{"formula": "tetragonal ordered Sn₀.₁₂₅Ge₀.₁₂₅Si₀.₇₅", "sg": "P4̄2m", "case": "at 1.5 gigapascals", "xc": "GW (G0W0 from PBE)", "calculated lowest direct band-gap energy E_dir [eV]": 0.524}
{"formula": "cubic ordered In₀.₇₅Ga₀.₂₅P", "sg": "P4̄3m", "case": "(001)-plane biaxial strain: -1%", "lab value": "In0.75Ga0.25P (P63mc): band gap 1.6 eV (nanostructure, 10 K, photoluminescence assigned to band-to-band emission)", "xc": "HSE06@PBE", "calculated lowest direct band-gap energy E_dir [eV]": 1.583}
{"formula": "rhombohedral InZnScO₄", "sg": "R3m", "case": "(0001)-plane biaxial strain: +2%", "xc": "DFT (LDA)", "calculated lowest direct band-gap energy E_dir [eV]": 1.473}
{"formula": "N-phase NbNaO₃", "lab value": "NbNaO3 (Pbcm): smallest direct gap 4.45 eV (295 K, spectroscopic ellipsometry)", "xc": "DFT (LDA)", "calculated lowest direct band-gap energy E_dir [eV]": 2.850}
{"formula": "tetragonal TiZrPb₂O₆", "sg": "P4mm", "xc": "r2SCAN0", "calculated lowest direct band-gap energy E_dir [eV]": 4.315}
{"formula": "HfSSe", "case": "sheet, +0.5% biaxial strain in its plane", "xc": "DFT-r2SCAN", "calculated lowest direct band-gap energy E_dir [eV]": 1.986}
{"formula": "BaTiO3", "sg": "Pm-3m", "case": "on the lattice of SrTiO3", "lab value": "unstrained BaTiO3 (Pm-3m): band gap 3.41 eV (thermal gap from high-temperature equilibrium conductivity (above 600 C), conductivity minimum vs PO2)", "xc": "PBE0", "calculated lowest direct band-gap energy E_dir [eV]": 4.028}
{"formula": "orthorhombic ordered Hf₀.₂₅Zr₀.₇₅O₂", "sg": "Pmm2", "case": "(001)-plane biaxial strain: -3%", "xc": "DFT-PBEsol", "calculated lowest direct band-gap energy E_dir [eV]": 4.390}
{"formula": "trigonal AlIn₂N₃", "sg": "P3̄m1", "case": "uniaxial strain ε = -1.2% along [112̄0]", "xc": "DFT-PBE", "calculated lowest direct band-gap energy E_dir [eV]": 0.873}
{"formula": "rhombohedral Bi₂InScO₆", "sg": "R3", "case": "applied [0001]–[112̄0] shear of +4.5%", "xc": "DFT-PBE", "calculated lowest direct band-gap energy E_dir [eV]": 3.181}
{"formula": "zinc-blende GaN", "sg": "F-43m", "lab value": "band gap 3.3 eV (zincblende, direct)", "xc": "PBEsol0", "calculated lowest direct band-gap energy E_dir [eV]": 3.271}
{"formula": "tetragonal ordered Na₂S₀.₅Se₀.₅", "sg": "P4/mmm", "case": "+2% (001) biaxial strain, out-of-plane dimension fixed", "xc": "GW (G0W0 from PBE)", "calculated lowest direct band-gap energy E_dir [eV]": 3.757}
{"formula": "orthorhombic InAgPBr", "sg": "I2₁2₁2₁", "case": "at 4 gigapascals", "xc": "HSEsol", "calculated lowest direct band-gap energy E_dir [eV]": 1.405}
{"formula": "trigonal TiSiC₂", "sg": "P3m1", "case": "+3% (0001) biaxial strain, out-of-plane dimension fixed", "xc": "GW (G0W0 from PBEsol)", "calculated lowest direct band-gap energy E_dir [eV]": 1.930}
{"formula": "Pb2InNbO6", "sg": "P4/mmm", "xc": "PBE0@PBE", "calculated lowest direct band-gap energy E_dir [eV]": 3.961}
{"formula": "ZnV2O6", "sg": "C2", "lab value": "ZnV2O6 (C2/m): smallest direct gap 2.6 eV (powder, diffuse reflectance)", "xc": "PBE0", "calculated lowest direct band-gap energy E_dir [eV]": 4.875}
{"formula": "h-BN", "sg": "P63/mmc", "case": "-2.4% biaxial strain in the (0001) plane", "lab value": "BN (hexagonal (layered), P63/mmc): smallest direct gap 6.42 eV (film, 300 K, photocurrent excitation spectroscopy)", "xc": "HSE06@PBE", "calculated lowest direct band-gap energy E_dir [eV]": 5.045}
{"formula": "hexagonal NbNaSe₂", "sg": "P6₃/mmc", "case": "(0001)-plane biaxial strain: -1.2%", "xc": "DFT-r2SCAN", "calculated lowest direct band-gap energy E_dir [eV]": 1.467}
{"formula": "GaSe", "case": "2D sheet, in-plane strain: +1.6%, biaxial", "xc": "HSE06@PBE", "calculated lowest direct band-gap energy E_dir [eV]": 2.651}
{"formula": "Pb2SnTiO6", "sg": "P4mm", "case": "at 12 GPa", "xc": "GW (G0W0 from PBE)", "calculated lowest direct band-gap energy E_dir [eV]": 3.670}
{"formula": "In5AlSb4As2", "sg": "Cm", "xc": "DFT-HSE06", "calculated lowest direct band-gap energy E_dir [eV]": 0.265}
{"formula": "PbCdSeTe", "sg": "R3m", "case": "at 2 GPa", "xc": "DFT-PBE", "remark": "doubtful: the gap is so narrow that the bands may be crossed or inverted", "calculated lowest direct band-gap energy E_dir [eV]": 0.880}
{"formula": "monoclinic Ti₂ZrHfO₈", "sg": "C2/m", "case": "(100)-plane biaxial strain: +1%", "xc": "LAK", "calculated lowest direct band-gap energy E_dir [eV]": 2.664}
{"formula": "tetragonal InScYN₃", "sg": "I4mm", "xc": "DFT-HSE06", "calculated lowest direct band-gap energy E_dir [eV]": 1.774}
{"formula": "rocksalt SrO", "case": "at 2 gigapascals", "lab value": "SrO (NaCl structure, Fm-3m) at ambient pressure: smallest direct gap 5.79 eV (2 K, at X)", "xc": "HSE06@PBE", "calculated lowest direct band-gap energy E_dir [eV]": 5.093}
{"formula": "alpha-GeS", "case": "(100)-plane biaxial strain: -0.5%", "lab value": "unstrained GeS (Pnma): smallest direct gap 1.59 eV (single crystal, 295 K, photoreflectance)", "xc": "HSE06@PBE", "calculated lowest direct band-gap energy E_dir [eV]": 1.674}
{"formula": "orthorhombic PbAs₂S₄", "sg": "Pnma", "case": "+1.5% (010) biaxial strain, out-of-plane dimension fixed", "xc": "PBEsol0", "calculated lowest direct band-gap energy E_dir [eV]": 2.249}
{"formula": "B2 KBr", "lab value": "KBr (Fm-3m): band gap 7.4 eV", "xc": "DFT-HSE06", "calculated lowest direct band-gap energy E_dir [eV]": 5.488}
{"formula": "sinoite (Si₂N₂O)", "case": "(100)-plane biaxial strain: +2%", "xc": "PBE0@PBE", "calculated lowest direct band-gap energy E_dir [eV]": 7.038}
{"formula": "SiO2", "sg": "I-4", "lab value": "SiO2 (P42/mnm): optical gap 8.75 eV (single crystal, 290 K, optical absorption threshold)", "xc": "r2SCAN+D3(BJ)", "calculated lowest direct band-gap energy E_dir [eV]": 6.286}
{"formula": "beta-ZnP₂O₆", "case": "uniaxial strain ε = +2% along [100]", "xc": "PBE+D3(BJ)", "calculated lowest direct band-gap energy E_dir [eV]": 4.914}
{"formula": "monoclinic ordered Si₂.₅Ge₀.₅N₄", "sg": "Pm", "xc": "DFT-HSE06", "calculated lowest direct band-gap energy E_dir [eV]": 5.834}